Calculated properties

[HSE06@PBE] MgTa2O6 (space group P42/mnm): computed Eg^dir = 4.815 eV [lab value: optical gap = 4.28 eV (at an unstated temperature, from the absorption edge in transmission, on a single crystal)]
[GGA-PBE] Nb6PtAu (space group Pm-3), -2.4% biaxial strain in the (001) plane: computed energy gap = 0.00 eV
[GGA-PBE] MgZnTe2 (space group P3m1): isotropic shear modulus μ (Hill approximation) = 15.59 GPa, polycrystalline Young's modulus (Hill) = 41.09 GPa, elastic constant C11 = 59.76 GPa, elastic constant C12 = 27.89 GPa, elastic constant C13 = 22.90 GPa
[GLLB-SC] SnGeSe2 (space group Cmc2_1), (100) plane strained biaxially by +2.4%, remaining dimensions unchanged: computed energy gap = 0.68 eV